Calculated properties

Pb7S6Se in R-3; mBJ; theoretical widest gap near the Fermi level 1.143 eV; theoretical gap between filled and empty levels 1.143 eV
AsGaIn3P3 in Amm2; DD-r²SCANH; theoretical widest gap near the Fermi level 1.292 eV; theoretical gap between filled and empty levels 1.292 eV
CuAsF5 in C2/c; PBEsol+D3(BJ) (remark: not the ground state; doubtful); theoretical widest gap near the Fermi level 3.258 eV; theoretical gap between filled and empty levels 0.921 eV
mercury thioindate thiospinel, neutral S on the Hg site (SHg), cell size N_atoms = 28; M05-2X; theoretical widest gap near the Fermi level 3.280 eV; theoretical gap between filled and empty levels 3.280 eV [experiment: undoped HgIn2S4 (spinel, Fd-3m): band gap = 2.0 eV]
Ge5Si in P21; HLE17; theoretical widest gap near the Fermi level 0.645 eV; theoretical gap between filled and empty levels 0.645 eV
cesium mercury iodide Cs2Hg3I8 in P1, substitutional Br on the I site (BrI) (site 4 of 5), sublattice concentration 1/16; hybrid DFT (HSE06); theoretical widest gap near the Fermi level 2.823 eV; theoretical gap between filled and empty levels 2.823 eV
wurtzite ZnSe in P63mc, Pb substituting for Zn, 1 in 18; vdW-DF-cx; theoretical widest gap near the Fermi level 0.688 eV; theoretical gap between filled and empty levels 0.688 eV [experiment: undoped ZnSe (P63mc): band gap = 2.79 eV (single crystal, 295 K, photoconductivity maximum)]
SnB2TiO6 in R-3, Hf substituting for Ti, 1 in 4; r²SCAN+rVV10; theoretical widest gap near the Fermi level 2.125 eV; theoretical gap between filled and empty levels 2.125 eV
CdLiPSe4 in I-4; r²SCAN+rVV10; theoretical widest gap near the Fermi level 2.150 eV; theoretical gap between filled and empty levels 2.150 eV
barium dibromide in P31m; CAM-B3LYP; theoretical widest gap near the Fermi level 7.993 eV; theoretical gap between filled and empty levels 7.993 eV
Sn2Ge5Se2Te5 in Cm, I substituting for Se (next to 6 Ge), 1 in 6; MS2; theoretical widest gap near the Fermi level 0.363 eV; theoretical gap between filled and empty levels 0.000 eV
lithium silver bismuth chloride LiAg2BiCl6 in R3, neutral Ag vacancy (VAg) (site 2 of 2), cell size N_atoms = 30; DD-r²SCANH; theoretical widest gap near the Fermi level 4.135 eV; net spin moment of the cell 1 μB; largest spin moment on one atom 0.167 μB
MgSiO3 post-perovskite in Cmcm, Pb substituting for Si, 16.7% Pb; DD-RSH-CAM; theoretical widest gap near the Fermi level 6.170 eV; theoretical gap between filled and empty levels 6.170 eV [experiment: undoped MgSiO3 (enstatite, Pbca): band gap = 8.8 eV (300 K, normal-incidence specular reflectance)]
H4INaO2 in P-1; hybrid DFT (HSE06); theoretical widest gap near the Fermi level 4.775 eV; theoretical gap between filled and empty levels 4.775 eV
magnesium orthogermanate in I41/amd, substitutional Ni on the Mg site (NiMg), sublattice concentration 1/8; DD-RSH-CAM; theoretical widest gap near the Fermi level 6.716 eV; theoretical gap between filled and empty levels 6.716 eV; net spin moment of the cell 2 μB; largest spin moment on one atom 1.822 μB [experiment: Mg2GeO4 (spinel, Fd-3m): optical gap = 5.1 eV (film, spectroscopic ellipsometry)]
magnesium hafnium nitride MgHfN2 in R-3m; mBJ; theoretical widest gap near the Fermi level 2.334 eV; theoretical gap between filled and empty levels 2.334 eV
InGa4As4Sb in Cm, neutral Ga vacancy (site 3 of 4), 30-atom cell; hybrid DFT (HSE06); theoretical widest gap near the Fermi level 0.673 eV; theoretical gap between filled and empty levels 0.000 eV
cadmium mercury telluride CdHgTe2 in P21/c, neutral Te vacancy (VTe) (site 2 of 2), cell size N_atoms = 32; DSH; theoretical widest gap near the Fermi level 1.449 eV; theoretical gap between filled and empty levels 1.449 eV
KLaGeSe4 in P21; hybrid DFT (HSE06); theoretical widest gap near the Fermi level 2.621 eV; theoretical gap between filled and empty levels 2.621 eV
thallium mercury chloride TlHgCl3 in Pnma, substitutional Cd on the Tl site (CdTl), sublattice concentration 1/8; r²SCAN+SOC; theoretical widest gap near the Fermi level 2.208 eV; theoretical gap between filled and empty levels 0.000 eV [experiment: undoped TlHgCl3 (Pnma): band gap = 2.74 eV (single crystal, 292 K, optical absorption edge)]
AlB3N4 in P-43m; RS-DDH; theoretical widest gap near the Fermi level 5.403 eV; theoretical gap between filled and empty levels 5.403 eV
Sr2Zr3O8 in C2/m; GW (G0W0@r²SCAN); theoretical widest gap near the Fermi level 5.935 eV; theoretical gap between filled and empty levels 5.935 eV
zinc fluorotitanate in P-31c; PBEsol+U; theoretical widest gap near the Fermi level 4.854 eV; theoretical gap between filled and empty levels 4.854 eV
gallium aluminum arsenide Ga2AlAs3 in Cc, substitutional Te on the As site (TeAs) (site 3 of 3), sublattice concentration 1/24; DFT-PBEsol; theoretical widest gap near the Fermi level 0.839 eV; theoretical gap between filled and empty levels 0.000 eV